Ca2Pt2In (space group C2/c) / r2SCAN+rVV10 / K_0: 80 GPa
AgTa2Te4 (space group C2/m) / r2SCAN+rVV10 / K_0: 63 GPa
TbGaSn₂O₇ (space group P2₁/c) / r2SCAN+rVV10 / K_0: 105 GPa
MnP-type PdSi (space group Pnma) / DFT-r2SCAN / K_0: 163 GPa
MgZnGa (space group C2/m) / DFT-r2SCAN / K_0: 65 GPa
LiCu₂ (space group Fd3̄m) / r2SCAN+rVV10 / K_0: 88 GPa
rock-salt YS (space group Fm-3m) / r2SCAN+rVV10 / K_0: 103 GPa; vs measured: bulk modulus = 96.95 GPa (single crystal, from ultrasonic single-crystal elastic constants)
NiV9O15 (space group P-1) / DFT-r2SCAN / K_0: 230 GPa
SrRu₂Sb₂ (space group I4/mmm) / r2SCAN+rVV10 / K_0: 93 GPa
Ti₃Al₃C₅ (space group P6₃/mmc) / DFT-r2SCAN / K_0: 213 GPa
ScAlCO (space group R3̄m) / r2SCAN+rVV10 / K_0: 188 GPa
OsSbTe (space group P2₁/c) / r2SCAN+rVV10 / K_0: 137 GPa
Cs₂Ga₂Sb₂O₇ (space group P3̄m1) / DFT-r2SCAN / K_0: 45 GPa
Y2RuZn4 (space group P4/nmm) / DFT-r2SCAN / K_0: 99 GPa
V₃Si₂ (space group P4/mbm) / DFT-PBEsol / K_0: 200 GPa
Mg₃Se₂S (space group Cc) / r2SCAN+rVV10 / K_0: 54 GPa